{"formula": "strontium tin telluride (SrSn3Te4)", "sg": "P4/mmm, #123", "xc": "r2SCAN+rVV10", "bulk elastic modulus [GPa]": 41}
{"formula": "lithium molybdenum sulfide (Li2Mo3S4)", "sg": "P1, #1", "xc": "HSE06 hybrid DFT", "calculated Eg [eV]": 2.16}
{"formula": "yttrium cobalt carbide (YCoC)", "sg": "P42/mmc, #131", "xc": "r2SCAN meta-GGA", "shear modulus G [GPa]": 68, "E-modulus [GPa]": 175}
{"formula": "FeNiPt2 intermetallic", "sg": "P4/mmm, #123", "xc": "r2SCAN meta-GGA", "maximum atomic magnetic moment μ_max [μB]": 3.48, "μ_0M_s [T]": 1.11, "absolute DOS spin polarization at EF [%]": 52}
{"formula": "titanium indium carbide (Ti4In2C)", "sg": "I41/amd, #141", "xc": "r2SCAN meta-GGA", "cell volume per atom [Å3/atom]": 16.3}
{"formula": "MgAu2In2 intermetallic", "sg": "Pmmn, #59", "xc": "r2SCAN meta-GGA", "cell volume per atom [Å3/atom]": 21.2}
{"formula": "HfPS", "sg": "C2/m, #12", "xc": "HSE06 hybrid DFT", "ΔEf [eV/atom]": -1.29}
{"formula": "calcium vanadium oxide (Ca3V2O7)", "sg": "Cmc21, #36", "xc": "HSE06 hybrid DFT", "cell volume per atom [Å3/atom]": 11.5}
{"formula": "strontium nickel aluminum silicide (SrNiAl4Si2)", "sg": "P4/mmm, #123", "xc": "r2SCAN meta-GGA", "ρ [g cm⁻³]": 3.65, "energy relative to the most stable decomposition products [meV/atom]": 6, "E_coh [eV/atom]": 4.19, "N(EF) [per eV per atom]": 0.21}
{"formula": "GaSiO3", "sg": "P-31m", "xc": "AFQMC on cohesion (with the RPA's size correction)", "auxiliary-field QMC cohesive energy E_coh [eV/atom]": 5.69, "fraction of the cohesive energy due to electron correlation [%]": 34}
{"formula": "SbSiTe3", "sg": "R-3", "xc": "r2SCAN meta-GGA", "cell volume per atom [Å3/atom]": 34.2}
{"formula": "silver magnesium gallium sulfide (AgMg2GaS4)", "sg": "I-42m, #121", "xc": "G0W0 with spin-orbit coupling", "calculated Eg [eV]": 3.70}
{"formula": "Ag2CdSiTe4", "sg": "I-42m, #121", "xc": "r2SCAN meta-GGA", "magnetization M [μB per atom]": 0.00}
{"formula": "CaMg2Bi2 intermetallic", "sg": "P-3m1, #164", "experimental value": "volume 29.76 Å³/atom (diffraction)", "xc": "r2SCAN meta-GGA", "cell volume per atom [Å3/atom]": 30.0}
{"formula": "Hf2MnSi2", "sg": "P4/mbm", "xc": "r2SCAN meta-GGA", "ρ [g cm⁻³]": 9.51, "energy relative to the most stable decomposition products [meV/atom]": 53, "E_coh [eV/atom]": 5.78, "N(EF) [per eV per atom]": 0.42}
{"formula": "ScAlTe3", "sg": "Ama2", "xc": "r2SCAN+rVV10", "calculated Eg [eV]": 0.96}
{"formula": "Na2TlBi intermetallic", "sg": "Fm-3m, #225", "xc": "r2SCAN+rVV10", "bulk elastic modulus [GPa]": 27}
{"formula": "full-Heusler Co2MnSn", "case": "(210)-oriented surface", "xc": "r2SCAN meta-GGA", "electron work function [eV]": 4.22}
{"formula": "Fe3Zn2 intermetallic", "sg": "R-3m, #166", "xc": "r2SCAN+DMFT at 600 K with a fixed double counting", "magnetic-ion PDOS normalized to the total DOS at the poorer DMFT gap edge (0 when the gap is absent or determined by a wide band) [%]": 0.00}
{"formula": "bismuth tin telluride (Bi2Sn2Te5)", "sg": "P-3m1, #164", "xc": "HSE06 hybrid DFT", "remark": "without spin-orbit coupling", "calculated Eg [eV]": 0.70}
{"formula": "SrSi7N10", "sg": "Pc, #7", "xc": "r2SCAN+rVV10", "magnetization M [μB per atom]": 0.00}
{"formula": "tantalum pentoxide (Ta2O5)", "sg": "C2, #5", "xc": "an optimally tuned hybrid (PBE-based, with a spin-orbit correction)", "calculated optimally tuned hybrid-functional separation between the lowest direct gap and the fundamental gap [eV]": 0.51}
{"formula": "RhSbAs", "sg": "P21/c, #14", "case": "(100)-oriented surface, terminated at a different atomic plane", "xc": "r2SCAN meta-GGA", "γ_surf [J/m²]": 1.19}
{"formula": "Co5Pt7", "sg": "Cm", "xc": "r2SCAN meta-GGA", "ΔEf [eV/atom]": -0.10}